Calculated properties

Compound	Space group	System	Functional	Remark	Result	measured
LiO	P-62m, #189	+2% uniaxial strain along [1-100]	DFT (PBEsol)	-	volume per atom 8.2 Å^3/atom	unstrained LiO (P63/mmc): volume 8.47 Å³/atom (diffraction)
LaGd3Y4Bi4	C2/m	-	DFT (r2SCAN)	-	E_form -0.80 eV atom⁻¹	-
Zn3HgCdTe5	Imm2, #44	-	DFT (r2SCAN)	-	volume per atom 31.2 Å^3/atom	-
SrBaAsI	R3m, #160	-0.8% biaxial strain in the (11-20) plane	DFT (PBEsol)	without LO-TO splitting	highest optical phonon frequency at Γ 148 1/cm	-
Ag2ScNaCl6	R3, #146	-	hybrid DFT (HSE06)	-	theoretical direct gap Eg,dir 4.426 eV	-
GaAl4P5	I-4	+1% biaxial strain in the (110) plane	TM	-	energy relative to the unstrained structure 1.962 meV per atom; average in-plane stress (σxx + σyy)/2 (tensile > 0) 1.550 GPa	-
RbKAs2F8	C2	-	DFT (r2SCAN)	-	lowest q = 0 optical phonon frequency ν_opt (minus sign if imaginary) 40.94 1/cm; average high-frequency dielectric constant 2.131; zero-frequency electronic refractive index (directional average) 1.460	-
Mo3Ti	P4/mmm, #123	-	DFT (PBEsol)	-	volume per atom 15.2 Å^3/atom	-
ordered Cd0.4Zn0.6Te	I-4m2, #119	+3.6% shear strain between [100] and [001]	DFT (r2SCAN)	-	theoretical direct gap Eg,dir 1.352 eV	Cd0.4Zn0.6Te (alloy, zincblende, F-43m): optical gap 1.7 eV (film, direct, thermally evaporated, annealed at 400 C in Ar, UV-VIS-NIR spectroscopy)
FeHfBa2O6	Fm-3m, #225	-	DFT (PBEsol)	doubtful	lowest q = 0 optical phonon frequency ν_opt (minus sign if imaginary) 130.7 1/cm	-
NiCu2Ba	R3m, #160	-	DFT (r2SCAN)	-	E_form -0.01 eV atom⁻¹	-
LaTeF	P63/mmc	-	hybrid DFT (HSE06)	-	theoretical direct gap Eg,dir 1.659 eV	-
SiTe2	I-42d, #122	-	PET-MAD-S 1.6 (machine-learned potential)	-	volume per atom 34.0 Å^3/atom	-
Sr8RuIr3	Pm-3m	-	LAK	-	D(E) averaged from about 0.4 eV below to about 0.4 eV above EF 0.702 states/eV per atom	-
Ba3HfTi2O9	P-3m1	-	DFT (PBEsol)	-	C44 111.8 GPa; highest Γ-point phonon frequency of the simulation cell 781.5 1/cm; Voigt-Reuss-Hill Poisson ratio ν_VRH 0.238; polycrystalline longitudinal sound velocity 6.810 km/s; aggregate shear-wave velocity VS 3.994 km/s; elastic-constant Debye temperature TD 559.5 K	-
ordered KSe0.5S0.5	P63mc, #186	+4.5% biaxial strain in the (0001) plane	revM06	-	theoretical energy band gap 3.94 eV	-
Al2Sc3YN6	P2/m, #10	-	HISS	-	theoretical direct gap Eg,dir 2.001 eV	-
AgTi	Pmma, #51	-1.2% biaxial strain in the (010) plane	LAK	-	theoretical energy band gap 0.00 eV	-
ordered Sn0.25Si0.75	P-3m1, #164	+1.5% uniaxial strain along [0001]	DFT (PBEsol)	-	lowest q = 0 optical phonon frequency ν_opt (minus sign if imaginary) 46.57 1/cm; mean κ_lat (T = 300 K) 40.46 W/(m·K); phonon thermal conductivity perpendicular to the c-axis at 300 K 46.66 W/(m·K); lattice thermal conductivity in the c direction at 300 K 28.06 W/(m·K); average lattice thermal conductivity of the isotopically pure crystal at 300 K 45.07 W/(m·K)	-
ScLaGe2	Amm2, #38	-	TPSS	-	volume per atom 23.4 Å^3/atom	-
Cs2CdS2	Ibam	-	DFT (r2SCAN)	-	volume per atom 35.3 Å^3/atom	-
Al3AgTi4	Pmmm, #47	-	DFT-LDA	-	volume per atom 15.4 Å^3/atom	-
CsLi2As	R-3m	-	DFT-LDA	-	directionally averaged hole effective mass (harmonic mean) 0.337 m0	-
SrRh3Sn2	P6mm	-	hybrid DFT (HSE06)	-	theoretical energy band gap 0.00 eV	-
Y4NS3	Cmmm, #65	-	DFT (r2SCAN)	-	electrical resistivity at 300 K 39.2 micro-ohm cm	-
NbPtSi	P63mc	-	r2SCAN+rVV10	-	volume per atom 15.4 Å^3/atom	NbPtSi (Pnma): volume 15.00 Å³/atom (diffraction)
ZnO	P3m1, #156	-	DFT (PBEsol)	-	lowest q = 0 optical phonon frequency ν_opt (minus sign if imaginary) 55.18 1/cm	-
ordered Sn0.375Ge0.25Si0.375	P3m1, #156	at 2 GPa	DFT-LDA	-	volume per atom 24.7 Å^3/atom	-
Sn3Pb3Se2Te4	C2/m, #12	+3% biaxial strain in the (010) plane	SevenNet-0 (machine-learned potential)	-	lowest q = 0 optical phonon frequency ν_opt (minus sign if imaginary) -45.00 1/cm	-
Zn2Pb2Bi3As	C2	-	PET-OMAD-S (machine-learned potential)	without LO-TO splitting	highest optical phonon frequency at Γ 239 1/cm	-
Ra2SrBr6	P-62m	on the lattice of Ba2SrBr6	HSE06+BSE	-	refractive index at λ = 589 nm from the Bethe–Salpeter equation 2.050	-
SrIn2I4	C2/m	-	r2SCAN+rVV10	-	theoretical energy band gap 2.45 eV	-